DFT results

- Fe3SnC in Pm-3m: optB86b-vdW volume per atom 11 Å³ per atom
- PbSnSeTe in R3m, -3.6% biaxial strain in the (0001) plane: DFT (PBEsol) volume per atom 29 Å³ per atom
- tetragonal Al$_{11}$Ti$_3$W$_2$ in P4mm, No. 99: EAM (force field) volume per atom 17 Å³ per atom
- trigonal CoInNi in P3m1, No. 156: DFT (PBEsol) volume per atom 14 Å³ per atom
- trigonal Co$_2$MnPb$_2$Ru in P$\bar{3}$m1, No. 164, ε_[1$\bar{1}$00] = +1.5%, uniaxial: PET-OMat-S (machine-learned potential) volume per atom 16 Å³ per atom
- c-O$_2$Zr: DFT (PBE) volume per atom 11 Å³ per atom [observed: volume 10.99 Å³/atom (diffraction)]
- cubic CoCr$_4$O$_8$Zn in F$\bar{4}$3m, No. 216: DFT (r2SCAN) volume per atom 10 Å³ per atom
- Pb2ZrTiO6 in P4mm: DFT (PBEsol) volume per atom 13 Å³ per atom
- Mg3SSeTe in #156: DFT (PBE) volume per atom 28 Å³ per atom
- cubic AgAs$_2$ in Pa$\bar{3}$, No. 205: MACE-MPA-0 (machine-learned potential) volume per atom 22 Å³ per atom
- tetragonal BaSe$_2$ in I4/mmm, No. 139: optB88-vdW volume per atom 33 Å³ per atom [observed: BaSe2 (C2/c): volume 33.10 Å³/atom (diffraction)]
- Ba3SrTe4 in Pm-3m, +2% uniaxial strain along [110]: MACE-MPA-0 (machine-learned potential) volume per atom 43 Å³ per atom
- tetragonal AlGa$_2$P$_3$ in I$\bar{4}$m2, No. 119: DFT (PBEsol) volume per atom 20 Å³ per atom
- cubic CuZr in Pm$\bar{3}$m, No. 221, ε_[110] = +1.6%, uniaxial: EAM (force field) volume per atom 17 Å³ per atom
- tetragonal ordered Mg$_{0.5}$Cd$_{0.5}$Te in P$\bar{4}$m2, No. 115: r2SCAN+D3(BJ) volume per atom 34 Å³ per atom
- anti-CdCl2-type Cs$_2$O, -3.6% (0001) biaxial strain: MACE-MPA-0 (machine-learned potential) (remark: doubtful: it relaxed to a cell whose proportions differ from the given one's by over 8%) volume per atom 41 Å³ per atom [observed: unstrained Cs2O (R-3m): volume 33.10 Å³/atom (diffraction)]
- rhombohedral Co$_4$GaGe$_3$ in R3, No. 146, +2% (11$\bar{2}$0) biaxial strain: DFT (PBEsol) volume per atom 12 Å³ per atom
- monoclinic ordered Si$_{0.5}$Ge$_{2.5}$P$_4$ in Pm, No. 6: DFT (r2SCAN) volume per atom 23 Å³ per atom
- orthorhombic Ni$_3$PtSi$_4$ in Cmc2$_1$, No. 36: WC volume per atom 13 Å³ per atom
- orthorhombic ordered Hf$_{0.5}$Zr$_{0.25}$Ti$_{0.25}$N in Pmm2, No. 25, +2% (001) biaxial strain: DFT (PBE) volume per atom 12 Å³ per atom
- monoclinic NNbO$_3$Ti in P2$_1$, No. 4: MACE-MPA-0 (machine-learned potential) volume per atom 11 Å³ per atom
- orthorhombic PbSe$_3$Ti in Amm2, No. 38: MACE-MPA-0 (machine-learned potential) volume per atom 28 Å³ per atom
- rhombohedral IrRu$_5$ in R32, No. 155, ε_[11$\bar{2}$0] = -2%, uniaxial: DFT (r2SCAN) volume per atom 14 Å³ per atom
- orthorhombic Mg$_3$S$_3$Se$_4$Zn$_4$ in Imm2, No. 44: DFT (PBEsol) volume per atom 22 Å³ per atom